Calculations on anti-ThCr2Si2-type La2BiO2 with r2SCAN yield an average volume per atom of 23.7 Å^3/atom. With HSE06, we obtain for C2 Ni1 Y1 (Amm2) an average volume per atom of 12.0 Å^3/atom. With r2SCAN, we obtain for Mo9 Ta2 Ti1 (Immm) an average volume per atom of 15.9 Å^3/atom. With LDA, we obtain for ordered Cd0.25Hg0.25Zn0.5Se (R3m) an average volume per atom of 24.7 Å^3/atom. With r2SCAN, we obtain for Cd5 Pb1 S6 (R3) an average volume per atom of 26.7 Å^3/atom. With HSE06, we obtain for B4 In1 P2 Sb3 (R3m) (pressurized to 4 GPa) an average volume per atom of 17.3 Å^3/atom. Calculations on Hf2Mo2CN2 (Imm2) with PET-OMat-S (machine-learned potential) yield an average volume per atom of 12.3 Å^3/atom. Calculations on C4 Hf1 Mo2 Ta1 (Cmmm) with MS0 yield an average volume per atom of 10.9 Å^3/atom. Calculations on Ag3 Fr1 Rb2 Sb2 (R-3m) with HSE06 yield an average volume per atom of 36.2 Å^3/atom. With PET-MAD-S 1.6 (machine-learned potential), we obtain for HfZrRu2Sb2 (P-4m2) an average volume per atom of 20.9 Å^3/atom. With optB88-vdW, we obtain for Zr6NiGa2 (P-62m) an average volume per atom of 19.8 Å^3/atom. With r²SCAN+D4, we obtain for Cu1 K1 O1 (Cmcm) an average volume per atom of 21.0 Å^3/atom. In the lab, Cu1 K1 O1 (I-4m2) shows a volume of 19.82 Å³/atom (diffraction). With r2SCAN, we obtain for Ag3 Te4 Ti1 (P-43m) an average volume per atom of 33.6 Å^3/atom. Calculations on Al3 Cu1 Sn2 Y3 (P-62m) with r2SCAN yield an average volume per atom of 21.8 Å^3/atom. With GAM, we obtain for Fe2 Nb2 Pd1 Ti1 (I4mm) an average volume per atom of 14.6 Å^3/atom. With PBEsol, we obtain for PtAgCu2 (I4/mmm) an average volume per atom of 13.6 Å^3/atom. Calculations on Cl6 Rb3 Y1 (R-3) with PET-MAD-S 1.6 (machine-learned potential) yield an average volume per atom of 35.6 Å^3/atom. Calculations on Co1 Ni1 Si2 (Pmc2_1) with MACE-MPA-0 (machine-learned potential) yield an average volume per atom of 11.9 Å^3/atom. Calculations on ordered BaSe0.5Te0.5 (P4/mmm) with PBEsol yield an average volume per atom of 38.6 Å^3/atom. Calculations on purple plague (AuAl2) with r²SCAN-L yield an average volume per atom of 18.2 Å^3/atom. In the lab, it shows a volume of 18.00 Å³/atom (diffraction). Calculations on ordered In0.25Ga0.75P0.5Sb0.5 (P-4m2) (biaxially strained by -1% in the (001) plane) with r2SCAN yield an average volume per atom of 25.5 Å^3/atom. With r²SCAN+D4, we obtain for Ag3 As1 S4 (Pmn2_1) an average volume per atom of 21.9 Å^3/atom. In the lab, it shows a volume of 22.33 Å³/atom (diffraction). Calculations on Al2 Ru4 Ta1 Ti1 (P4/mmm) with optB88-vdW yield an average volume per atom of 14.4 Å^3/atom. With PET-OMat-S (machine-learned potential), we obtain for Al3 La4 Ni1 (Pmm2) an average volume per atom of 27.5 Å^3/atom. Calculations on Ti1 V2 W1 (Fm-3m) (pressurized to 3 GPa) with SG4 yield an average volume per atom of 14.2 Å^3/atom. Calculations on B1 Pt1 (P6_3/mmc) with PET-OMat-S (machine-learned potential) yield an average volume per atom of 11.1 Å^3/atom. Measurements on it find a volume of 9.91 Å³/atom (diffraction). Calculations on Ba2 Mg1 S4 Sr1 (Cmmm) with LDA yield an average volume per atom of 26.9 Å^3/atom. With HSE06, we obtain for ordered Sn0.25Ge0.75S0.5Se0.5 (R3m) an average volume per atom of 23.4 Å^3/atom. With rVV10, we obtain for ordered Ti0.5Hf0.5S0.5Se1.5 (P3m1) (pressurized to 0.5 GPa) an average volume per atom of 23.1 Å^3/atom. Calculations on B3 K1 S5 (P1) (uniaxial strain ε = +1.2% along [010]) with MACE-MPA-0 (machine-learned potential) yield an average volume per atom of 21.7 Å^3/atom. With PET-OMAD-S (machine-learned potential), we obtain for Al2 As3 B1 (P3m1) (uniaxial strain ε = +1% along [0001]) an average volume per atom of 19.9 Å^3/atom. With MACE-MPA-0 (machine-learned potential), we obtain for Au3Cu5 (Cmmm) (+1.2% biaxial strain in the (001) plane) an average volume per atom of 14.5 Å^3/atom.